At the r2SCAN level, CmPd$_{3}$ (Pm$\bar{3}$m) (remark: not the ground state) shows a density of states within about 0.2 eV of the Fermi energy of 0.344 states/eV per atom, a ⟨v$_{F}$⟩ of 5.749 10⁵ m/s, a degree of spin polarisation around E$_{F}$ of 1.39 % and a highest spin magnetic moment among all atomic sites of 6.538 μB.
According to EAM (force field), the Co-Ni-Cu compound Co$_{2}$NiCu (P3m1) has a Voigt–Reuss–Hill shear modulus of 66.43 GPa, a VRH Young's modulus of 174.6 GPa, an elastic stiffness c11 of 260.7 GPa, an elastic stiffness c12 of 133.3 GPa, an elastic stiffness c13 of 84.48 GPa and an elastic stiffness c33 of 284.1 GPa.
At the PBEsol level, a neutral Hf vacancy in HfTi2Ge2 (P4/mbm) (30-atom cell, from the pure elements) shows a formation energy of 3.2 eV.
According to AM05+U, Li substituting for Fe (4-fold site) in Fe3O4 (I41/amd) (1 in 12) has a density of states within about 0.4 eV of the Fermi energy of 0.257 states/eV per atom, a degree of spin polarisation around E$_{F}$ of -100 %, a total spin magnetic moment of the cell of 53 μB and a highest spin magnetic moment among all atomic sites of 4.375 μB.
At the HSEsol level, a (1 0 0)-oriented CuHgIS surface (Pna2$_{1}$) (10.6 Å thick film) shows an E$_{vac}$ − E$_{CBM}$ of 3.8 eV.
According to PBEsol, substitutional Al on the Ga site (AlGa) in Ti-Co-Pt-Ga compound TiCoPtGa (R3m) (site fraction 1/8) has a substitution energy E$_{sub}$ of -0.6 eV.
At the MACE-MPA-0 (machine-learned potential) level, a neutral C interstitial in TaPd6Te (P4/mmm) (32-atom cell, from the pure elements) shows a formation energy of 2.3 eV.
According to PBEsol, the (10$\bar{1}$0) surface of Mn-Rh compound Mn$_{5}$Rh (P$\bar{6}$2m) (7.5 Å thick film) (remark: doubtful) has a specific surface energy of 3.0 J/m².
At the vdW-DF level, iron metagermanate clinopyroxene (C2/c) shows a calculated bandgap energy of 0.0 eV.
At the BEEF-vdW level, the Au-Al compound Au$_{5}$Al (P$\bar{6}$2m) shows a density of states within about 0.4 eV of the Fermi energy of 0.294 states/eV per atom.
According to PBEsol, AlGa$_{2}$InRu$_{8}$Sc$_{4}$ (I4/mmm) has a formation energy per atom of -0.4 eV/atom.
According to r2SCAN+D4, a 2D sheet of C$_{2}$CuF$_{6}$O$_{6}$S$_{2}$ (P$\bar{1}$) (layer count 2) has a magnetic moment per atom of 0.1 μB per atom.
In experiments on SnSe (Fm-3m), the volume is 27.27 Å³/atom (diffraction). At the PBEsol level, rock-salt SnSe (Fm-3m) shows an atomic volume of 26 Å³ per atom.
According to HSE06, the (0 0 1) surface of gold indium telluride (AuInTe$_{2}$) (I$\bar{4}$2m) (13.8 Å thick film) has an ionization potential of 6.0 eV.
According to r2SCAN, Zr substituting for Bi in Cu3BiSe4 (I-42m) (1 in 4) has a density of states within about 0.4 eV of the Fermi energy of 0.571 states/eV per atom.
At the PBEsol level, a 2D sheet of CoFeIP (Pmm2) (layer count 2) shows a density of states within about 0.2 eV of the Fermi energy of 0.634 states/eV per atom.
According to r2SCAN+D3(BJ)+SOC, the (0 1 0) surface of yttrium scandium hafnium nitride (YSc$_{2}$Hf$_{3}$N$_{6}$) (C2/m) (4.8 Å thick film) has a density of states within about 0.2 eV of the Fermi energy of 0.501 states/eV per atom.
At the HSE06 level, substitutional Ge on the Sn site (GeSn) in lead tin sulfide (PbSnS$_{2}$) (R3m) (site fraction 1/7) (remark: doubtful: it includes the strain energy of another functional's geometry) shows a substitution energy E$_{sub}$ of 0.5 eV.
At the r2SCAN+SOC level, the (0 0 1) surface of Pt-Cu-Zn compound PtCuZn$_{3}$ (C2/c) (8.7 Å thick film) (remark: doubtful: it includes the strain energy of another functional's geometry) shows a specific surface energy of 1.2 J/m².
According to r2SCAN, Ge substituting for Bi (6-fold site) in pilsenite (Bi4Te3) (R-3m) (1 in 16) has a calculated HOMO-LUMO gap of 0.000 eV.
At the HSE06 level, substitutional Rh on the Ni site (RhNi) in CaF2-type nickel disilicide (site fraction 1/8) shows a density of states within about 0.4 eV of the Fermi energy of 0.209 states/eV per atom.
At the BLYP level, the (10$\bar{1}$0) surface of Mg-Rh-Ag compound Mg$_{3}$RhAg$_{2}$ (P$\bar{3}$m1) (11.8 Å thick film) shows a density of states within about 0.2 eV of the Fermi energy of 0.391 states/eV per atom.
According to PBEsol, rubidium cadmium tin telluride (Rb$_{2}$CdSnTe$_{4}$) (I$\bar{4}$2m) has a lowest optical-branch frequency at the BZ center (negative for an imaginary mode) of 36.12 cm^-1.
According to EAM (force field), the (0 1 0) surface of Ag-Cu compound Ag$_{7}$Cu$_{3}$ (Amm2) (4.0 Å thick film) has a specific surface energy of 1.0 J/m².
At the PBEsol level, the (110) surface of CuZn3Ga (Cmcm) (8.1 Å film) shows a density of states within about 0.2 eV of the Fermi energy of 0.317 states/eV per atom.
At the r2SCAN level, substitutional As on the S site (AsS) (site 7 of 7) in S$_{7}$SeSnW$_{3}$ (P3m1) (site fraction 1/21) shows a density of states within about 0.4 eV of the Fermi energy of 0.151 states/eV per atom.
At the HSE03 level, the (1 0 0) surface of yttrium nickel germanide (YNiGe$_{2}$) (Cmcm) (6.1 Å thick film) shows a calculated bandgap energy of 0.0 eV.
At the HSE06 level, the (1 0 0) surface of calcium nitride (Ca$_{3}$N$_{2}$) (C2/m) (12.1 Å thick film) shows an ionization potential of 2.9 eV.
According to r2SCAN, the Ba-Sr-Bi compound Ba$_{2}$SrBi$_{2}$ (P$\bar{3}$m1) has a transverse wave speed c$_{T}$ in a polycrystalline solid of 1.380 km/s and a θ$_{D}$ from elastic constants of 129.0 K.
According to r2SCAN+rVV10, the (11$\bar{2}$0) surface of manganese tin fluoride (Mn$_{2}$SnF$_{6}$) (P$\bar{3}$1m) (11.1 Å thick film) has a highest spin magnetic moment among all atomic sites of 4.386 μB.
At the HISS level, the (110) surface of Nb2MoCo (Fm-3m) (8.8 Å film) (remark: doubtful) shows an E$_{vac}$ − E$_{F}$ of 4.5 eV.
At the r2SCAN level, a (0 1 0)-oriented FLaO$_{3}$Se surface (P2$_{1}$/m) (7.4 Å thick film) (remark: doubtful: the cells may differ in a second way, such as a distortion that only some of them made, so their differences needn't come from the stated change) shows a specific surface energy of 0.4 J/m².